Calculated properties

When WSe2 (P63/mmc) is measured, the smallest direct gap is 1.69 eV (0 K, reflectance of the A exciton). Calculations on tungsten diselenide (space group P-6m2) with DFT (LDA) yield a calculated direct band gap of 1.646 eV. Calculations on Hg3AlSn4 (space group Cmmm) with DFT (PBEsol) yield an E_form of 0.03 eV atom⁻¹. Calculations on MoFe5 (space group P-62m) with TM (remark: doubtful) yield a magnetic moment per atom of 0.23 Bohr magnetons per atom. With GLLB-SC, we obtain for Sc2Ga4AlInO12 (space group C2) (-1% uniaxial strain along [100]) (remark: doubtful: the differences between the cells may be largely numerical noise or rounding) a direction-averaged hole mass m_h (harmonic mean) of 2.906 m0. In the lab, unstrained MgAu2Ga (P63/mmc) shows a = 4.402, c = 8.54 Å (297 K, X-ray diffraction). Calculations on MgAu2Ga (space group P6_3/mmc) (+0.5% biaxial strain in the (11-20) plane) with DFT (r2SCAN) yield a unit cell dimension a of 4.389 angstrom, a c of 8.743 angstrom, a calculated density of 11.17 g/cc, an average nearest-neighbor distance of 2.704 angstrom, a minimum first-shell coordination distance d_min of Ga of 2.644 angstrom and a maximum distance from Ga to its first-shell neighbors of 2.660 angstrom. With DFT (PBEsol), we obtain for ordered AgCl0.5I0.5 (space group P3m1) (remark: without LO-TO splitting) an ω_max(Γ) of 187 cm⁻¹. With DFT (r2SCAN), we obtain for FeCoPb (space group P6_3/mmc) a volume per atom of 15.6 Å3/atom. Calculations on In2Ga3P4Sb (space group Cm) with DFT (PBEsol) yield a calculated energy gap of 0.60 eV. With DFT (PBEsol), we obtain for Ni2Cu (space group Immm) a magnetic moment per atom of 0.30 Bohr magnetons per atom. With DFT (r2SCAN), we obtain for indium(I) selenide (space group P6_3/mmc) (at 4 GPa) a volume per atom of 25.3 Å3/atom. Calculations on MgHg5SeTe5 (space group P3m1) (-1.5% uniaxial strain along [1-100]) with DFT (r2SCAN) yield a total energy per atom referenced to zero strain of 0.793 meV per atom and a uniaxial normal stress (compression negative) of -0.533 GPa. Calculations on LaRuSbO6 (space group P312) with DFT (PBEsol) yield a bulk modulus of 145 GPa. With DFT (PBEsol), we obtain for IrPtCu2Al2 (space group Fmm2) an E_form of -0.14 eV atom⁻¹. Calculations on BaGa2Se4 (space group Cccm) (+2.25% biaxial strain in the (010) plane) with DFT (PBEsol) yield a calculated energy gap of 1.70 eV. In experiments on unstrained C3H5N3O8 (Cmc21), the volume is 10.48 Å³/atom (293 K, diffraction). Calculations on C3H5N3O8 (space group Cmc21) (-1.5% biaxial strain in the (001) plane) with PET-OMat-S+D3(BJ) (machine-learned potential) yield a volume per atom of 10.3 Å3/atom. With DFT (PBEsol), we obtain for Ca3ZnO4 (space group Amm2) a volume per atom of 16.4 Å3/atom. Calculations on HfAuGeSi (space group P4/nmm) with MACE-MPA-0 (machine-learned potential) (remark: without LO-TO splitting) yield an ω_max(Γ) of 238 cm⁻¹. Measurements on unstrained Sr3SiO (Pnma) find a band gap of 0.84 eV (powder, diffuse reflectance). With hybrid DFT (HSE06), we obtain for Sr3SiO (space group Imma) (+1% biaxial strain in the (100) plane) a calculated energy gap of 0.63 eV. Calculations on Sr4MgZnSb4 (space group Cm) (+1.5% biaxial strain in the (001) plane, other dimensions held) with DFT (PBEsol) yield a direction-averaged hole mass m_h (harmonic mean) of 0.413 m0, a total energy per atom referenced to zero strain of 4.051 meV per atom and a mean in-plane normal stress in the tension-positive convention of 1.357 GPa. With hybrid DFT (HSE06), we obtain for BaYCu2Sn2 (space group P-3m1) (remark: doubtful: it includes the strain energy of another functional's geometry) an E_form of -0.62 eV atom⁻¹. Calculations on C10H6Br6N2O2 (space group P-1) with GW (G0W0 from r²SCAN) yield a calculated energy gap of 3.98 eV. Calculations on C6H9FO4 (space group P2_12_12_1) (at 6 GPa) with r²SCAN+D3(BJ) (remark: without LO-TO splitting) yield an ω_max(Γ) of 3353 cm⁻¹. Calculations on BaLuTe2Cl (space group P4/mmm) with hybrid DFT (HSE06) yield a calculated direct band gap of 2.063 eV, a Hill shear modulus of 22.41 GPa, a polycrystalline Young's modulus (Hill) of 57.13 GPa, an elastic stiffness coefficient c11 of 88.30 GPa, an elastic stiffness coefficient c12 of 24.37 GPa and an elastic stiffness coefficient c13 of 13.29 GPa. Calculations on PdPt2NiGe2 (space group P3m1) (at 3 GPa) with PET-OMat-S (machine-learned potential) yield a volume per atom of 15.0 Å3/atom.